Simulation summary

Calculations on CoNiI₄ in C2/m with rev-vdW-DF2 yield a density of states within about 0.2 eV of the Fermi level of 0.764 states/eV per atom, a spin polarisation near the Fermi level of 35.88 % and a largest spin moment on one atom of 1.093 μB.
Calculations on a sheet of GeInSbTe4 with PW91 yield a density of states within about 0.2 eV of the Fermi level of 0.367 states/eV per atom.
Calculations on Tl in Im-3m with r²SCAN+rVV10 yield a density of states within about 0.2 eV of the Fermi level of 0.455 states/eV per atom, a shear modulus (Hill average) of 7.33 GPa, a Young's modulus (Hill average) of 20.59 GPa, an elastic constant C11 of 40.74 GPa, an elastic constant C12 of 33.22 GPa and an elastic constant C44 of 11.44 GPa. Experimentally, Tl (Im-3m) has a C11 of 43 GPa (at 523 K, by inelastic neutron scattering), a C12 of 39 GPa (at 523 K, by inelastic neutron scattering) and a C44 of 12 GPa (at 523 K, by inelastic neutron scattering). Experimentally, Tl (P63/mmc) has a Young's modulus of 8.27 GPa. Experimentally, Tl (hexagonal, P63/mmc) has a shear modulus of 2.8 GPa.
Calculations on NbW in Cmmm with DFT-PBEsol yield a density of states within about 0.2 eV of the Fermi level of 0.614 states/eV per atom and a mean Fermi velocity of 7.615 10⁵ m/s.
With DFT-PBEsol, we obtain for MgZn3S4 in Pm-3m (remark: doubtful) a density of states within about 0.2 eV of the Fermi level of 0.090 states/eV per atom.
Calculations on CuO (cupric oxide) in P4₂/mmc (uniaxially strained by +2% along [110]) with DFT-PBEsol yield a density of states within about 0.2 eV of the Fermi level of 0.559 states/eV per atom and a mean Fermi velocity of 2.968 10⁵ m/s.
With DFT (LDA), we obtain for MoP (molybdenum phosphide) in P6₃/mmc (initial structure: P63/mmc) a density of states within about 0.2 eV of the Fermi level of 0.435 states/eV per atom.
With DFT-PBE, we obtain for Cd₃NiS₄ in Amm2 a density of states within about 0.2 eV of the Fermi level of 0.382 states/eV per atom, a spin polarisation near the Fermi level of -67.77 % and a largest spin moment on one atom of 1.257 μB.
Calculations on LaRu₃Si₂ in P6/mmm (at 4 GPa) with DFT-PBEsol yield a density of states within about 0.2 eV of the Fermi level of 0.914 states/eV per atom.
With DFT-PBE, we obtain for Ca₂PbSnO₆ in P4/mmm a density of states within about 0.2 eV of the Fermi level of 0.044 states/eV per atom.
Calculations on Pd4S in P-421c with DFT-PBEsol yield a density of states within about 0.2 eV of the Fermi level of 0.509 states/eV per atom.
With optB88-vdW, we obtain for TiReTe4 in P-6m2 a density of states within about 0.2 eV of the Fermi level of 0.700 states/eV per atom.
With DFT-PBE, we obtain for Ag₄CuNiSn₂ in Pm (biaxially strained by -3.6% in the (001) plane) a density of states within about 0.2 eV of the Fermi level of 0.378 states/eV per atom, an energy relative to the unstrained cell of 9.976 meV/atom and a mean in-plane stress, positive in tension of -1.968 GPa.
Calculations on CuInSi in I4mm with rev-vdW-DF2 yield a density of states within about 0.2 eV of the Fermi level of 0.414 states/eV per atom.
With DFT-PBE, we obtain for WTiO4 in Cmmm a density of states within about 0.2 eV of the Fermi level of 0.593 states/eV per atom.
Calculations on Na₃In in I4/mmm (at 2 GPa) with DFT-PBEsol yield a density of states within about 0.2 eV of the Fermi level of 0.505 states/eV per atom and a mean Fermi velocity of 6.087 10⁵ m/s.
Calculations on TiMoS2Se2 in P-6m2 with GFN1-xTB (tight binding) yield a density of states within about 0.2 eV of the Fermi level of 0.529 states/eV per atom.
Calculations on ordered NiGe₀.₂₅Si₀.₇₅ in R3 (uniaxial [11̄00] strain of +2.4%, laterally clamped) with DFT (LDA) yield a density of states within about 0.2 eV of the Fermi level of 0.344 states/eV per atom, an energy relative to the unstrained cell of 5.362 meV/atom and a uniaxial stress, positive in tension of 6.156 GPa.
With AM05, we obtain for Ru₅Mo₃ in R32 (remark: doubtful) a density of states within about 0.2 eV of the Fermi level of 1.022 states/eV per atom.
Calculations on ZrMoC₂ in P4/mmm with DFT-PBEsol yield a density of states within about 0.2 eV of the Fermi level of 0.416 states/eV per atom, a mean Fermi velocity of 6.371 10⁵ m/s, a shear modulus (Hill average) of 189.0 GPa, a Young's modulus (Hill average) of 465.6 GPa, an elastic constant C11 of 508.1 GPa and an elastic constant C12 of 234.8 GPa.
With DFT-PBEsol, we obtain for ordered Ta₀.₅Nb₀.₅O₂ in Cmmm (at 2.5 GPa) a density of states within about 0.2 eV of the Fermi level of 0.471 states/eV per atom.
Calculations on MnO in P42/mmc (on the lattice of CuO) with RPBE+U yield a density of states within about 0.2 eV of the Fermi level of 0.425 states/eV per atom, a mean Fermi velocity of 3.516 10⁵ m/s, a spin polarisation near the Fermi level of 24.91 % and a largest spin moment on one atom of 4.115 μB. When unstrained MnO (Fm-3m) is measured, the ordered moment is 4.79 μB (for Mn).
With vdW-DF-cx, we obtain for AlBNSb in Cm (uniaxially strained by -1.5% along [010]) a density of states within about 0.2 eV of the Fermi level of 0.325 states/eV per atom.
With rSCAN, we obtain for zinc-blende gallium bismuthide (uniaxially strained by +0.5% along [110]) a density of states within about 0.2 eV of the Fermi level of 0.062 states/eV per atom.